Calculated properties

K2CO3 (salt of tartar) in P63/mmc, +3% uniaxial strain along [0001]
functional: SevenNet-0+D3(BJ) (machine-learned potential)
mean atomic volume: 17 A^3/atom
experimental value: unstrained K2CO3 (P21/c): volume 15.71 Å³/atom (diffraction)

WMoSe4 in P-6m2, +1.2% biaxial strain in the (0001) plane
functional: GFN1-xTB (tight binding)
mean atomic volume: 20 A^3/atom

SnGeO4 in Cmmm
functional: PET-MAD-S 1.6 (machine-learned potential)
mean atomic volume: 11 A^3/atom

CaSc2Si2O8 in P-3c1, -1.6% biaxial strain in the (0001) plane
functional: DFT-PBE
mean atomic volume: 15 A^3/atom

NaYbS2 in R-3m, +2% uniaxial strain along [0001]
functional: DFT-PBEsol
mean atomic volume: 22 A^3/atom
experimental value: unstrained NaYbS2 (R-3m): volume 22.07 Å³/atom (diffraction)

RuCu3 in Pmmm
functional: PET-OMat-S (machine-learned potential)
mean atomic volume: 12 A^3/atom

WNbO4 in Cmmm
functional: DFT-PBEsol
mean atomic volume: 11 A^3/atom

Pt3As2Se2 in I213
functional: DFT-PBE
mean atomic volume: 20 A^3/atom

Sr2HfTiO6 in Fm-3m, +2.4% biaxial strain in the (001) plane
functional: PET-MAD-S 1.6 (machine-learned potential)
mean atomic volume: 13 A^3/atom

Sc5Co4Si6 in Immm
functional: DFT-PBE
mean atomic volume: 15 A^3/atom

AlBN2 in R3m, -1% biaxial strain in the (0001) plane
functional: DFT-PBEsol
mean atomic volume: 8 A^3/atom

Cu4ICl3 in P-43m, -3% biaxial strain in the (111) plane
functional: GFN1-xTB (tight binding)
mean atomic volume: 22 A^3/atom

CdAlInTe4 in I-4
functional: DFT-r2SCAN
mean atomic volume: 34 A^3/atom

Ta2VSi6 in C222
functional: PET-OMat-S (machine-learned potential)
mean atomic volume: 14 A^3/atom

InGaNAs in R3m
functional: PET-OMat-S (machine-learned potential)
mean atomic volume: 16 A^3/atom

V2RuFe in P4/mmm, +1.6% biaxial strain in the (100) plane
functional: CHGNet 0.3.0 (machine-learned potential)
mean atomic volume: 13 A^3/atom

HfZrO4 (hafnium zirconate) in P-4m2
functional: MACE-MPA-0 (machine-learned potential)
mean atomic volume: 12 A^3/atom

BiSb3Se3Te3 in R3m, at 1.5 GPa
functional: DFT (LDA)
mean atomic volume: 28 A^3/atom

CsSi (cesium monosilicide) in I41/acd, +2.25% biaxial strain in the (100) plane
functional: MACE-MPA-0 (machine-learned potential)
mean atomic volume: 40 A^3/atom
experimental value: unstrained CsSi (P-43n): volume 38.53 Å³/atom (293 K, diffraction)

Pd3Cu3Sn2 in R3m
functional: DFT-PBEsol
mean atomic volume: 15 A^3/atom

Ge3Si2 in R3m, -0.8% biaxial strain in the (0001) plane
functional: Tersoff (force field)
mean atomic volume: 21 A^3/atom

InGaAl8Sb10 in Cm
functional: DFT-PBE
mean atomic volume: 31 A^3/atom

LaY2ScO6 in R3, -1% uniaxial strain along [11-20]
functional: DFT-PBE
mean atomic volume: 14 A^3/atom

KCdI3 in Pm-3m, at 6 GPa
functional: DFT-r2SCAN
mean atomic volume: 35 A^3/atom